DFT results

We ran DFT-r2SCAN on AlGeO3 (P-31m) (at 5 GPa) (remark: without LO-TO splitting) and found that its highest optical phonon frequency at Γ is 846 cm^-1.

When orthorhombic TiMo₃ (No. 71) is calculated with BEEF-vdW, the cell volume per atom is 15.8 A^3/atom.

When tetragonal CrW₃Sb₈ (No. 89) is calculated with DFT-PBEsol (remark: not the ground state), the net magnetic moment μ is 0.18 μB/atom.

When Nb3ReS8 (R3m) is calculated with r2SCAN+D3(BJ), the enthalpy of formation is -1.21 eV/atom.

We ran DFT-HSE06 on NiAs-type chromium monosulfide (No. 194) (on the lattice of NbS) (remark: doubtful; without LO-TO splitting) and found that its highest optical phonon frequency at Γ is 286 cm^-1.

When trigonal Hf₄ZrS₅Se₅ (No. 156) is calculated with MS-PBEl, the computed minimum direct band gap is 1.141 eV.

When rhombohedral Sn₂TiSiO₆ (No. 146) is calculated with optB86b-vdW (remark: doubtful: it includes the strain energy of another functional's geometry), the enthalpy of formation is -2.41 eV/atom.

When trigonal Ni₂CuAl₃ (No. 164) is calculated with DFT-PBEsol, the compression modulus is 161 GPa.

As measured, unstrained PbSnO3 (Fd-3m) has a band gap of 2.8 eV (powder, UV-vis diffuse reflectance). We ran DFT-HSE06 on rhombohedral lead metastannate (PbSnO₃) (No. 148) (on the lattice of CdSnO3) and found that its computed minimum direct band gap is 3.394 eV.

When monoclinic ZrTa₃Si₃GeTe₄ (No. 8) is calculated with r2SCAN+D3(BJ), the calculated density is 8.403 g/cm³, the ⟨dNN⟩ is 2.680 Å, the lattice parameter along the a axis is 7.141 Å, the unit cell dimension b is 7.138 Å, the unit-cell edge length c is 10.70 Å and the β (conventional cell) is 109.5 °.

When rhombohedral CaNiCu₂ (No. 160) is calculated with DFT-HSE06, the C13 is 21.59 GPa, the C33 is 89.84 GPa, the C44 is 13.37 GPa, the Poisson's ratio (Hill) is 0.309, the longitudinal sound speed in the polycrystalline material is 4.315 km s⁻¹ and the polycrystalline shear wave velocity is 2.268 km s⁻¹.

When Y2NaAgS4 (Pm) is calculated with DFT-r2SCAN, the calculated density is 3.842 g/cm³, the ⟨dNN⟩ is 2.650 Å, the lattice parameter along the a axis is 6.892 Å, the unit cell dimension b is 3.998 Å, the unit-cell edge length c is 6.912 Å and the β (conventional cell) is 97.52 °.

We ran revTPSS on β-germanium(IV) nitride (+1.2% shear strain between [1-100] and [11-20]) and found that its computed minimum direct band gap is 2.252 eV.

We ran DFT-r2SCAN on orthorhombic SiSn (No. 38) and found that its cell volume per atom is 27.2 A^3/atom.

We ran MACE-MPA-0 (machine-learned potential) on monoclinic BaSr₃Mg₂As₄ (No. 8) and found that its cell volume per atom is 30.1 A^3/atom.

When K2PtSe2 (Immm) (+0.75% shear strain between [100] and [010]) is calculated with DFT-r2SCAN, the E(ε) − E(0) is 0.096 meV atom⁻¹ and the shear stress τ is 0.152 GPa.

We ran SCAN on rhombohedral BaHfBi₂ (No. 166) (remark: doubtful: it includes the strain energy of another functional's geometry) and found that its enthalpy of formation is -0.60 eV/atom.

When rhombohedral BaSr₂La₄O₉ (No. 146) is calculated with DFT-PBEsol, the mean electronic dielectric constant ε∞ is 4.233, the direction-averaged n(0) is 2.058 and the signed birefringence (nε − nω) is -0.014.

When rhombohedral YCrF₆ (No. 148) is calculated with PBE0, the cell volume per atom is 16.9 A^3/atom.

When rhombohedral CoPdGe₂Si₂ (No. 166) is calculated with DFT-r2SCAN, the resistivity ρ at 300 K is 23.7 micro-ohm cm.

When rhombohedral WSTe (No. 160) (at 0.5 GPa) is calculated with rev-vdW-DF2, the lattice parameter along the a axis is 3.346 Å, the unit-cell edge length c is 19.64 Å, the calculated density is 8.983 g/cm³, the ⟨dNN⟩ is 2.533 Å, the shortest S nearest-neighbour distance is 2.437 Å and the d_max from S to its first coordination shell is 2.437 Å.

We ran DFT-HSE06 on rhombohedral La₂OCl (No. 166) and found that its C13 is 46.04 GPa, its C33 is 87.56 GPa, its C44 is 58.90 GPa, its Poisson's ratio (Hill) is 0.231, its longitudinal sound speed in the polycrystalline material is 4.410 km s⁻¹ and its polycrystalline shear wave velocity is 2.608 km s⁻¹.

When tetragonal CaHgF₄ (No. 123) (1 + 1 superlattice) is calculated with TASK (remark: doubtful), the hole effective mass (harmonic mean over directions) is 1.079 m_e.

When rhombohedral LuC₃O₆H₃ (No. 160) is calculated with DFT-r2SCAN, the calculated density is 4.345 g/cm³, the ⟨dNN⟩ is 1.264 Å, the lattice parameter along the a axis is 10.24 Å, the unit-cell edge length c is 3.912 Å and the mean bond length between the Lu site and its 9 nearest neighbours is 2.408 Å.